First-principles data

KZn₄Sb₃O₁₂ [R3] was studied in PBE, where its cell volume per atom equals 13.1 Å^3/atom. Experiment gives it a volume of 12.44 Å³/atom (293 K, diffraction).
LaPt2Al2 [P4/nmm] was studied in r2SCAN, where its cell volume per atom equals 19.5 Å^3/atom.
Within PBE, NaAlH₄ [P3₁21] is found to have a cell volume per atom of 18.2 Å^3/atom. When NaAlH4 (I41/a) is measured, the volume is 11.92 Å³/atom (diffraction).
CsAgZrTe₃ [Cmcm] was studied in r2SCAN+rVV10, where its cell volume per atom equals 33.1 Å^3/atom.
Within r2SCAN+U, cubic perovskite RbNiF₃ is found to have a cell volume per atom of 13.6 Å^3/atom. Experimentally, RbNiF3 (P63/mmc) has a volume of 14.09 Å³/atom (diffraction).
Within r2SCAN+rVV10, Mn₂FeSbO₆ [R3] is found to have a cell volume per atom of 11.1 Å^3/atom.
Hf₂Ni₄Be₁₃ [C2/m] was studied in r2SCAN, where its cell volume per atom equals 9.7 Å^3/atom.
Within r2SCAN+U, Mn3CrO6 [P1] is found to have a cell volume per atom of 10.2 Å^3/atom.
Within r2SCAN+U, NaBaFe₂O₆ [R3̄m] is found to have a cell volume per atom of 12.3 Å^3/atom.
Within r2SCAN, TiTa₂CAs [Cmcm] is found to have a cell volume per atom of 14.2 Å^3/atom.
AgNi(SO₄)₂ [P1̄] was studied in r2SCAN+U, where its cell volume per atom equals 12.1 Å^3/atom.
Within PBE, elpasolite Rb₂KAlF₆ is found to have a cell volume per atom of 17.2 Å^3/atom.
HfZr₄SnSb₃ [C2/m] was studied in r2SCAN, where its cell volume per atom equals 22.1 Å^3/atom.
CrBe₄Al [R3m] was studied in PBEsol, where its cell volume per atom equals 9.3 Å^3/atom.
Within r2SCAN+rVV10, ordered MnBr₁.₅Cl₁.₅ [R3] is found to have a cell volume per atom of 25.1 Å^3/atom.
Within r2SCAN+U+rVV10, MoSiI₂Br₅ [P2₁] is found to have a cell volume per atom of 34.5 Å^3/atom.
Within vdW-DF-cx, TlCaI₃ [Cmcm] is found to have a cell volume per atom of 38.4 Å^3/atom.
LuBiCl₆ [P2₁/m] was studied in r2SCAN+D4, where its cell volume per atom equals 24.9 Å^3/atom.
Within r2SCAN+rVV10, RbAuSeS [Cmmm] is found to have a cell volume per atom of 27.4 Å^3/atom.
Rb₂Pd₃Se₄ [Fmmm] was studied in PBE, where its cell volume per atom equals 28.7 Å^3/atom.
Li2ScAlO4 [P2/m] was studied in r2SCAN, where its cell volume per atom equals 9.1 Å^3/atom.
Within PBE, Pd3O4 [Pm-3n] is found to have a cell volume per atom of 12.7 Å^3/atom.
ordered Zr₁.₅Ti₀.₅S₃ [C2/m] was studied in r2SCAN, where its cell volume per atom equals 19.8 Å^3/atom.
Within PBE, FeCuSb [P4/nmm] is found to have a cell volume per atom of 16.1 Å^3/atom.